Calculated properties

At the r2SCAN meta-GGA level, Fe2CrAl (Fm-3m, no. 225) shows an average volume per atom of 12.1 Å3/atom.
At the r2SCAN meta-GGA level, Ca2Pd4As3P (P-4m2, no. 115) shows an average volume per atom of 18.7 Å3/atom.
According to r2SCAN+rVV10, CmHBr2 (P63/mmc) has an average volume per atom of 23.1 Å3/atom.
According to r2SCAN meta-GGA, La2NS (R-3m) has an average volume per atom of 21.9 Å3/atom.
According to r2SCAN meta-GGA, La8Al (I4/mmm, no. 139) has an average volume per atom of 34.1 Å3/atom.
At the r2SCAN+rVV10 level, Li2MnUTe4 (P2/m, no. 10) shows an average volume per atom of 26.9 Å3/atom.
According to r2SCAN+rVV10, OsOF5 (Pna21, no. 33) has an average volume per atom of 13.0 Å3/atom. Experiment gives OsOF5 (Pna21) a volume of 13.79 Å³/atom (133 K, diffraction).
According to r2SCAN meta-GGA, CaMgCu2Ga2 (P-3m1, no. 164) has an average volume per atom of 18.2 Å3/atom.
According to r2SCAN meta-GGA, SmTl3 (Pm-3m, no. 221) has an average volume per atom of 27.0 Å3/atom. Experiment gives it a volume of 26.16 Å³/atom (diffraction).
According to r2SCAN meta-GGA, UTcC2 (Pnma) has an average volume per atom of 12.3 Å3/atom.
At the r2SCAN meta-GGA level, BaPt6Al12 (R-3m, no. 166) shows an average volume per atom of 17.4 Å3/atom.
At the r2SCAN+rVV10 level, KNaRuBr6 (P312, no. 149) shows an average volume per atom of 32.2 Å3/atom.
According to r2SCAN meta-GGA, Zr3CoSi3 (C2/m, no. 12) has an average volume per atom of 16.5 Å3/atom.
At the r2SCAN+rVV10 level, GaPSe4 (C2221, no. 20) shows an average volume per atom of 25.6 Å3/atom.
According to r2SCAN+U+rVV10, CoHfBr6 (P-31c, no. 163) has an average volume per atom of 28.7 Å3/atom.
According to r2SCAN meta-GGA, Ba2Pd5Si4 (Fmmm, no. 69) has an average volume per atom of 20.3 Å3/atom.
According to r2SCAN meta-GGA, SrCaPtAu (Amm2, no. 38) has an average volume per atom of 25.9 Å3/atom.
At the r2SCAN meta-GGA level, Ni2Pd (Fd-3m, no. 227) shows an average volume per atom of 12.1 Å3/atom.
According to r2SCAN meta-GGA, In2(HPO3)3 (P63/m) has an average volume per atom of 13.6 Å3/atom. Experimentally, it has a volume of 13.34 Å³/atom (293 K, diffraction).
According to r2SCAN+U, hexagonal RbNiF3 (P63/mmc, no. 194) has an average volume per atom of 14.1 Å3/atom. Experimentally, RbNiF3 (P63/mmc) has a volume of 14.10 Å³/atom (diffraction).
According to r2SCAN meta-GGA, MgZr7H16 (Fm-3m, no. 225) has an average volume per atom of 9.1 Å3/atom.
According to r2SCAN+rVV10, C32H26O8 (P-1, no. 2) has an average volume per atom of 9.0 Å3/atom.
According to r2SCAN+rVV10, C6H3F3 (C2/c) has an average volume per atom of 10.5 Å3/atom. In experiments on C6H3F3 (C2/c), the volume is 11.65 Å³/atom (233 K, diffraction).
According to r2SCAN+rVV10, C12H10Eu2O16 (P-1) has an average volume per atom of 10.0 Å3/atom.